chalcopyrite CdSnAs$_{2}$ [I$\bar{4}$2d, tetragonal] | rVV10 | a-axis lattice constant 6.245 Å | cell length c 12.255 Å; vs observed: a = 6.093, c = 11.936 Å (chalcopyrite, 300 K)
LiSrAl$_{3}$N$_{4}$ [P$\bar{1}$, triclinic], based on the r2SCAN crystal structure | r²SCAN0 | calculated band gap E$_{g}$ 5.17 eV; vs observed: optical gap = 4.7 eV
B1 LiBr | r²SCAN0 | V/N 20.4 Å³ per atom; vs observed: volume = 20.81 Å³/atom (diffraction)
Y$_{3}$Ga$_{5}$O$_{12}$ [Ia$\bar{3}$d, cubic] | PBE0 | calculated band gap E$_{g}$ 6.08 eV; vs observed: optical gap = 5.5 eV (295 K, absorption onset)
Nowotny chimney-ladder Mn$_{15}$Si$_{26}$ | DFT (PBEsol) | V/N 11.6 Å³ per atom; vs observed: volume = 12.18 Å³/atom (diffraction)
AsSeI [P2$_{1}$/c, monoclinic] | DFT (PBEsol) | V/N 29.9 Å³ per atom; vs observed: volume = 30.09 Å³/atom (diffraction)
huntite-type GdFe$_{3}$(BO$_{3}$)$_{4}$ | r2SCAN meta-GGA | calculated E$_{g}$ (direct) 1.96 eV
Sc$_{3}$CrO$_{6}$ [R$\bar{3}$, rhombohedral] | revPBE+D3 | highest phonon frequency as q → 0 including the nonanalytic term 716 cm⁻¹
mullite-type Bi$_{2}$Fe$_{4}$O$_{9}$ | rVV10 | heat of formation -1.39 eV/atom
chalcopyrite LiInTe$_{2}$ [I$\bar{4}$2d, tetragonal] | BEEF-vdW | heat of formation -0.64 eV/atom
2H-MoSe2 [P63/mmc] | DFT-LDA | bulk modulus K 54 GPa; vs observed: bulk modulus = 45.7 GPa (2H, high-pressure X-ray diffraction)
β-pyrochlore CsOs$_{2}$O$_{6}$ | DFT (PBE) | net magnetic moment μ 0.00 μB/atom